Within DFT (r2SCAN), a (101) film of LaYAu4 (about 10 Å thick, with Cu for the outermost Au) is found to have a workfunction of 3.71 eV.

Within DFT (PBEsol), BaSiF6 (space group R-3m) is found to have a V/N of 13.0 Å^3/atom. Experiment gives it a volume of 13.08 Å³/atom (diffraction).

SrPbZr3O8 (space group Cm) was studied in DFT (PBEsol), where its compression modulus equals 105 GPa.

Within DFT (r2SCAN), a (101) slab of intermetallic LaY4Ag (space group P4/mmm) (film thickness 10.4 Å) is found to have a N(E) within ~0.2 eV of EF of 1.426 states/eV per atom.

Within DFT (r2SCAN), the (001) surface of LaPdSn (space group Pnma) (7.9 Å film) is found to have a N(E) within ~0.2 eV of EF of 0.646 states/eV per atom.

Within hybrid DFT (HSE06), uranium boride (UB12) (space group Fm-3m) (remark: doubtful: it includes the strain energy of another functional's geometry) is found to have an E_form of -0.29 eV per atom. When UB12 (Fm-3m) is measured, the formation enthalpy is -0.3454 eV/atom (298 K).

GeGaF5 (space group C2/c) was studied in SevenNet-0 (machine-learned potential) (remark: doubtful: it relaxed to a cell whose proportions differ from the given one's by over 8%), where its V/N equals 14.9 Å^3/atom.

Within r2SCAN+D3(BJ)-ATM, KAgCO3 (space group Ibca) is found to have an E_form of -1.46 eV per atom.